First-principles data

Experimentally, ZrSi (Cmcm) has a volume of 17.49 Å³/atom (diffraction). With DFT-r2SCAN, we obtain for zirconium monosilicide (ZrSi) [Cmmm] a mean atomic volume of 19.1 Å^3/atom.
With DFT-HSE06, we obtain for Pb16PtZr16O47 [P1] a mean atomic volume of 14.9 Å^3/atom.
Calculations on Ta3AsSe [I4mm] with r2SCAN+rVV10 yield a mean atomic volume of 18.3 Å^3/atom.
Calculations on CsBa2TaNb2O10 [P4/mmm] with DFT-r2SCAN yield a mean atomic volume of 15.6 Å^3/atom.